Computed values

| Crystal | Symmetry | System | Method | Computed bandgap [eV] | observed |
|---|---|---|---|---|---|
| Hg3 I3 Sb1 | Pm, #6 | - | LDA | 0.23 | - |
| Br2 Ge1 I1 | C2/m, #12 | - | DD-r2SCANH | 4.45 | - |
| Co9 Ga2 Zn1 | P4/mmm, #123 | -4.5% biaxial strain in the (001) plane | PBEsol+SOC | 0.00 | - |
| Ag7 Si2 | P-3m1, #164 | - | BEEF-vdW | 0.00 | - |
| Ni1 O6 Sr2 Te1 | Immm, #71 | spins up-up-down | BEEF-vdW | 0.68 | Ni1 O6 Sr2 Te1 (C2/m): band gap = 3.71 eV (powder, 298 K, diffuse reflectance) |
| Ca3Al3Ge2NbO14 | P321 | - | DD-RSH-CAM | 7.37 | - |
| alpha-N | Pa-3 | at 8 GPa | HSE06+D3 | 8.38 | N2 (Pa-3): optical gap = 8.5 eV (film, 6 K, VUV absorption) |
| La4 O10 Pb1 Sn1 | P2/m, #10 | +1.5% uniaxial strain along [010] | B3LYP | 3.00 | - |
| Sc2HfZr3Al6 | P1 | - | HSE06 | 0.00 | - |
| Cu2 Ge1 S4 Zn1 | Ama2, #40 | - | HSE06 | 1.56 | Cu2 Ge1 S4 Zn1 (phase not stated): band gap = 2.2 eV |
| SnGe11Si2 | R3m | at 6 GPa | PBEsol | 0.00 | - |
| C2HCl5 | Pnma, #62 | +2.4% uniaxial strain along [001] | SCAN0 | 7.20 | - |
| Bi1 S6 Sb1 Sc2 | Cm, #8 | - | DD-RSH-CAM | 1.96 | - |
| C14H24Si2 | C2/m, #12 | - | HISS | 6.09 | - |
| SbS2 | C2/m | - | HSE06+D3 | 1.63 | - |
| La2RhPdB2N2 | P-4m2 | - | HSE06 | 0.00 | - |
| MoTa2Nb4 | C2/m | - | WC | 0.00 | - |
| SbPS2Se2 | P1 | - | TASK | 1.69 | - |
| B3 O15 P3 Pb1 Sr2 | C2, #5 | +3% uniaxial strain along [100] | HSEsol | 6.44 | - |
| AgCuAl2S4 | I-42m | +1.5% biaxial strain in the (001) plane | DD-RSH-CAM | 3.03 | - |
| LuOF | R-3m | - | HSE06 | 6.97 | - |
| Ag2 Ca1 Sn1 Te4 | I-42m, #121 | - | EV93 | 1.04 | - |
| MgHgZn2TeSe3 | Cm | Cm order with 67% unlike pairs | GLLB-SC | 1.74 | - |
| Ba2LuBiO6 | P4/mmm | P4/mmm order with 67% unlike pairs | HSE06 | 1.67 | - |
| wurtzite-stannite Cu2ZnSnSe4 | - | - | SOGGA11-X | 2.53 | Cu2ZnSnSe4 (tetragonal (kesterite or stannite), I-4): band gap = 0.95 eV (300 K, spectroscopic ellipsometry) |
| Br6 Pb2 Sr1 | R-3m, #166 | on the lattice of CaPb2Br6 | rev-vdW-DF2 | 2.55 | - |
| C28H22O2S4 | P2_1/c, #14 | at 2 GPa | RS-DDH | 1.81 | - |
| Al1 Ba1 O4 Y1 | I4mm, #107 | - | HSE06 | 4.60 | - |
| B1 Sn1 Zr2 | R-3m, #166 | - | HSE06 | 0.00 | - |
| Hf1 Sb1 | P2_13, #198 | - | HSE06 | 0.00 | - |
| WZ InAs | - | - | rMS-RPBEl | 0.00 | InAs (wurtzite, P63mc): band gap = 0.48 eV (nanostructure, 10 K, polarized photocurrent spectroscopy) |
| Cd1 S1 Se1 Sn1 | Pmm2, #25 | on the lattice of PbSnSSe | HSE06 | 0.00 | - |